DFT results

Compound; Symmetry; Case; experiment; Functional; Result
BN; P-6m2; -; optical gap = 6.04 eV (deep-UV cryogenic micro-photoluminescence of the exciton); GW (G0W0@PBE); theoretical energy gap 5.99 eV
NbWReS6; -; 2D form, isotropic in-plane strain of +2.4%; -; PBE; ionisation energy 5.58 eV
perovskite NaMoO3; -; -; -; PET-MAD-S 1.6 (machine-learned potential); volume 11.5 A^3/atom
MgCdTe2; P3m1; -0.75% biaxial strain in the (0001) plane; -; r2SCAN; theoretical minimum vertical band gap 1.931 eV
MgGeN2; P3m1; (0001)-plane biaxial strain: -1%; -; PBE+D3(BJ); "total energy per atom referenced to zero strain 2.588 meV atom⁻¹; average in-plane stress (tensile positive) -3.305 GPa"
A15 Ta3Au; -; (001)-plane biaxial strain: +1.5%; -; optB88-vdW; DOS within ~0.2 eV of E_F 1.400 states/eV per atom
HfO2; P42/nmc; -; HfO2 (monoclinic, P21/c): band gap = 5.7 eV; RPBE; theoretical energy gap 4.93 eV
Ta3WC4; C2/m; (001)-plane biaxial strain: -3%; -; PBE; "lattice parameter a 10.11 Å; b lattice parameter 3.050 Å; unit cell dimension c 5.585 Å; ρ 15.20 g/cc; mean NN distance 2.170 Å; min. C–1NN distance 2.166 Å"
SnBiSbTe4; -; 2D form, in-plane uniaxial ε = +1%, ⊥ shortest lattice translation; -; PBE; ionisation energy 5.13 eV
Ag2CdSiSe4; Aem2; -; -; MACE-MPA-0 (machine-learned potential); formation enthalpy -0.37 eV per atom
rock-salt NaF; Fm-3m; +1% biaxial strain in the (111) plane; unstrained NaF (Fm-3m): volume = 12.44 Å³/atom (303 K, diffraction); PBE; volume 13.1 A^3/atom
ordered W0.75Mo0.25Se2; Pmm2; under an applied pressure of 1.5 GPa; -; GFN1-xTB (tight binding); hole eff. mass (directional harmonic avg.) 0.680 m₀